First-principles data

Calculations on PbGeSi (space group P-3m1) (-1.2% biaxial strain in the (0001) plane) with PET-MAD-S 1.6 (machine-learned potential) yield an average volume per atom of 26 Å³ per atom.
With DFT (r2SCAN), we obtain for HfZr2N (hafnium zirconium nitride) (space group Immm, No. 71) (+0.75% biaxial strain in the (001) plane) an average volume per atom of 18 Å³ per atom.
With hybrid DFT (HSE06), we obtain for RbAuC2 (rubidium gold carbide) (space group P4/mmm, No. 123) an average volume per atom of 27 Å³ per atom.
Calculations on intermetallic Sr5Pd (space group P4/mmm, No. 123) with DFT (LDA) yield an average volume per atom of 38 Å³ per atom.
Calculations on Na3PuO4 (space group Fmmm) with PBE0 yield an average volume per atom of 13 Å³ per atom. Experimentally, it has a volume of 13.32 Å³/atom (298 K, diffraction).
With rMS-RPBEl, we obtain for In4N2PAs (space group Pmm2, No. 25) (at 4.5 GPa) an average volume per atom of 20 Å³ per atom.
With DFT (r2SCAN), we obtain for Mn4GaAl3 (space group Pmmm) (spins alternating (100) planes) an average volume per atom of 14 Å³ per atom.
Calculations on TeSe2 (space group P21, No. 4) with r2SCAN+D3(BJ) yield an average volume per atom of 31 Å³ per atom.
With DFT (r2SCAN), we obtain for Fr4ZnP2 (francium zinc phosphide) (space group R-3m, No. 166) an average volume per atom of 45 Å³ per atom.
With DFT (PBEsol), we obtain for Magnéli phase Ti9O17 (-1% biaxial strain in the (010) plane) an average volume per atom of 10 Å³ per atom. In the lab, unstrained Ti9O17 (P-1) shows a volume of 10.45 Å³/atom (diffraction).
Calculations on SiBi4Te7 (space group P-3m1, No. 164) with GFN1-xTB (tight binding) yield an average volume per atom of 29 Å³ per atom.
With OFR2, we obtain for NbSi3C2Ge2 (space group P-4m2) an average volume per atom of 15 Å³ per atom.
Calculations on LaFeNb2O7Br (space group P4/mmm, No. 123) with DFT (r2SCAN) yield an average volume per atom of 15 Å³ per atom.
With optB86b-vdW, we obtain for Rb3CoH6 (space group Fm-3m) an average volume per atom of 15 Å³ per atom.
With MACE-MPA-0 (machine-learned potential), we obtain for intermetallic Co9CuSn2 (space group P-3m1, No. 164) an average volume per atom of 12 Å³ per atom.
Calculations on AlSiO3 (space group P-31m, No. 162) with DFT (r2SCAN) yield an average volume per atom of 11 Å³ per atom.
With DFT (PBEsol), we obtain for HgZn2Te3 (mercury zinc telluride) (space group Cm, No. 8) (Imm2 order) an average volume per atom of 30 Å³ per atom.
Calculations on WRu2Ga (space group P4/mmm) with DFT (PBEsol) yield an average volume per atom of 14 Å³ per atom.
Calculations on Na3P (sodium phosphide) (space group Pm-3m, No. 221) with optB88-vdW yield an average volume per atom of 42 Å³ per atom. Measurements on Na3P (P63/mmc) find a volume of 23.32 Å³/atom (165 K, diffraction).
Calculations on Ag2GeSiTe4 (space group Fmm2) (+2% uniaxial strain along [001]) with DFT (r2SCAN) yield an average volume per atom of 31 Å³ per atom.
With LAK, we obtain for ZrIr2Pd (space group P4/mmm) an average volume per atom of 16 Å³ per atom.
Calculations on Mg3HgZnS5 (magnesium mercury zinc sulfide) (space group R3m, No. 160) with PET-MAD-S 1.6 (machine-learned potential) yield an average volume per atom of 23 Å³ per atom.
Calculations on intermetallic V2Pt3Zn (space group P4/mmm, No. 123) with SOGGA11 yield an average volume per atom of 14 Å³ per atom.
With HSE06+D3(BJ), we obtain for C12H12Br4CuN2 (space group P-1, No. 2) an average volume per atom of 12 Å³ per atom. In experiments on it, the volume is 12.62 Å³/atom (120 K, diffraction).